We ran PBEsol+D3 on AlBAs2 (Cm) and found that its calculated bandgap energy is 0.44 eV. We ran LDA on Zn2Cr4CN (P-3m1) (remark: doubtful: it includes the strain energy of another functional's geometry) and found that its formation energy per atom is -0.26 eV/atom. We ran LDA on TaBiTe4 (C2/m) and found that its near-Fermi-level density of states (DOS, window half-width ≈ 0.2 eV) is 0.458 states/eV per atom. We ran GGA-PBEsol on Ni5PtSi6 (Pmm2) and found that its ρ is 7.646 g/cc, its mean nearest-neighbor separation is 2.315 Å, its unit-cell parameter a is 3.086 Å, its unit-cell edge length b is 3.262 Å, its c-axis length is 14.18 Å and its ⟨d⟩ from the Pt site to its 6 NNs is 2.461 Å. When Au4Ag2Cd3 (C2/m) (-2.4% biaxial strain in the (010) plane) is calculated with r²SCAN, the near-Fermi-level density of states (DOS, window half-width ≈ 0.2 eV) is 0.295 states/eV per atom and the average in-plane normal stress (+ tensile, − compressive) is -2.730 GPa. We ran TASK on CdH12TeO9 (R3) (on the lattice of MgH12TeO9) and found that its calculated minimum direct band gap is 5.621 eV. We ran B1WC on YTeS (Cm) (on the lattice of YSeS) and found that its calculated minimum direct band gap is 2.186 eV. We ran rev-vdW-DF2 on NbSe2 (R3m) and found that its near-Fermi-level density of states (DOS, window half-width ≈ 0.2 eV) is 0.715 states/eV per atom. When C8H2Br4O4 (C2/m) is calculated with SevenNet-0+D3(BJ) (machine-learned potential), the lowest zone-center optical phonon frequency (negative if imaginary) is 38.59 cm^-1. We ran r²SCAN-L on Sn4Au2Pd (R-3m) and found that its near-Fermi-level density of states (DOS, window half-width ≈ 0.2 eV) is 0.426 states/eV per atom. We ran optPBE-vdW on Cu5Co2 (R-3m) and found that its volume per atom is 11.8 Å³ per atom. When ordered GeS0.25Se0.75 (Pm) (+2% uniaxial strain along [010]) is calculated with PBE0, the calculated bandgap energy is 2.33 eV. In the lab, GeS0.25Se0.75 (alloy, Pnma) shows a band gap of 1.27 eV (nanostructure, diffuse reflectance). When CaTiF6 (R-3) is calculated with HSE, the strong-absorption onset (α = 10 μm⁻¹) is 7.513 eV, the R(589 nm) is 3.225 %, the refractive index n (λ = 589 nm) is 1.438, the optical constant k at λ = 589 nm is 0.000, the refractive index n (λ = 193 nm) is 1.653 and the optical constant k at λ = 193 nm is 0.000. We ran LDA on GaAlS2Se (Cm) and found that its volume per atom is 21.6 Å³ per atom. We ran PET-OMat-S (machine-learned potential) on Pd7AuIn4 (P-6m2) and found that its bulk modulus is 123 GPa. We ran r²SCAN on Zr2AlAgO6 (Pmm2) and found that its calculated minimum direct band gap is 2.116 eV. When Sb2Se2Te (R-3m) (-2% uniaxial strain along [11-20]) is calculated with HSE06+D3, the volume per atom is 28.5 Å³ per atom. Measurements on unstrained Sb2Se2Te (R3m) find a volume of 28.79 Å³/atom (diffraction). When C5FeS5 (C2/c) is calculated with HSE12, the effective mass of electrons is 2.85 m0. We ran GGA-PBEsol on La2Mg2Sb2O (I4/mmm) and found that its C33 is 151.3 GPa, its C44 is 31.30 GPa, its VRH Poisson's ratio is 0.256, its longitudinal acoustic velocity (polycrystalline average) is 4.581 km s⁻¹, its transverse sound velocity v_t of the polycrystalline aggregate is 2.623 km s⁻¹ and its elastic Debye temperature θ_D is 305.8 K. When Sr4SeTe3 (Cmmm) (-2.4% uniaxial strain along [100]) is calculated with PET-MAD-S 1.6 (machine-learned potential), the E(ε) − E(0) is 3.377 meV per atom and the axial stress under uniaxial loading (tensile positive) is -1.254 GPa. When C14H14N4O6 (P-1) (+3% uniaxial strain along [100], other dimensions held) is calculated with r²SCAN+D3(BJ) (remark: without LO-TO splitting), the ω_max(Γ) is 3452 cm^-1. We ran r²SCAN on Pd2Nb3Ti3 (R32) and found that its calculated bandgap energy is 0.00 eV. We ran WC on beta-Nb2C (P-31m) and found that its near-Fermi-level density of states (DOS, window half-width ≈ 0.2 eV) is 0.445 states/eV per atom. When Pd2ZrMg (Cmmm) (+4.5% biaxial strain in the (100) plane) is calculated with r²SCAN (remark: doubtful), the unit-cell edge length b is 14.28 Å, the c-axis length is 3.162 Å, the ρ is 7.611 g/cc, the minimum distance from Zr to its nearest neighbors is 2.857 Å and the longest Zr bond length in the first coordination shell is 3.590 Å.